Within HSE06 hybrid DFT, VSnS3Se (Ima2) (+2% biaxial strain in the (001) plane) is found to have a calculated E_gap of 0.00 eV.
Experiment gives Cd0.75Hg0.25Te (alloy, F-43m) an optical gap of 1.15 eV (film, electrodeposited as x = 0.72, annealed at 300 C with Hg loss, optical absorption). Within PBE0-1/3, orthorhombic ordered Cd0.75Hg0.25Te (Pmm2) is found to have a calculated E_gap of 2.20 eV.
monoclinic Sc4PAsBi2 (P2/m) was studied in r2SCAN meta-GGA, where its calculated E_gap equals 0.00 eV.
Within HSE06 hybrid DFT, hexagonal Pd2BiTe (P-6m2) (+2.4% uniaxial strain along [1-100]) is found to have a calculated E_gap of 0.00 eV.
Within HSE06+D3(BJ), hexagonal WNb2S6 (P-6m2) is found to have a calculated E_gap of 0.00 eV.
In experiments on unstrained UMn2Ge2 (I4/mmm), the band gap is 0 eV (a metal, no gap). Within HSE06 hybrid DFT, UMn2Ge2 (I4/mmm) (+3.6% biaxial strain in the (001) plane) is found to have a calculated E_gap of 0.00 eV.
Within HSE06 hybrid DFT, TiVO4 (Pmc21) (on the lattice of NbVO4) (remark: doubtful) is found to have a calculated E_gap of 2.57 eV.
Within r2SCAN meta-GGA, tetragonal EuAg2Si2 (I4/mmm) (+1.6% biaxial strain in the (110) plane, other dimensions held) is found to have a calculated E_gap of 0.00 eV.